Calculations on K$_4$W$_2$OCl$_{10}$ [I4/mmm] with r2SCAN+U+rVV10 yield a largest local moment of 0.84 Bohr magnetons, a μ$_{0M}$ of 0.00 T and a min(E$_{non}$-FM) − E$_{FM}$ of -3 meV per magnetic atom.
With r2SCAN, we obtain for Si$_2$BAs [C222] an enthalpy of formation of -0.08 eV atom⁻¹.
With r2SCAN, we obtain for barium ruthenium oxide (Ba$_2$RuO$_6$) [P2$_1$/c] a largest local moment of 1.19 Bohr magnetons, a μ$_{0M}$ of 0.26 T, a spin polarization ratio at the Fermi energy (absolute value) of 54 % and a min(E$_{non}$-FM) − E$_{FM}$ of 16 meV per magnetic atom.
Calculations on gold chromium fluoride (AuCrF$_7$) [P$\bar{1}$] with r2SCAN+U+rVV10 yield an atomic volume of 12.8 A^3/atom.
Calculations on lanthanum nitride (LaN) [P6$_3$/mmc] with r2SCAN yield an atomic volume of 17.9 A^3/atom. As measured, LaN (Fm-3m) has a volume of 18.50 Å³/atom (diffraction).
Calculations on the Mg-Co-Cu compound MgCoCu [Imma] with r2SCAN yield an atomic volume of 13.8 A^3/atom.
With r2SCAN+U, we obtain for Ni3VO5 [C2/m] an enthalpy of formation of -1.63 eV atom⁻¹.
Calculations on Mn$_5$TeCl$_9$ [P2$_1$2$_1$2] with r2SCAN yield a bulk modulus of 41 GPa.
With r2SCAN, we obtain for the (100) surface plane of BeScON [Pca2$_1$] a surface formation energy of 1.14 J/m^2.
With r2SCAN, we obtain for zinc-blende AlAs [F-43m] a calculated E$_{gap}$ of 1.81 eV. Experimentally, it has a band gap of 2.16 eV (approximate).
With r2SCAN+rVV10, we obtain for barium indium bismuth antimonide (BaIn$_2$BiSb) [P2/m] a bulk modulus of 37 GPa.
Calculations on nickel scandium gallium sulfide (NiScGa$_2$S$_5$) [R3m] with r2SCAN+rVV10 yield an enthalpy of formation of -1.10 eV atom⁻¹.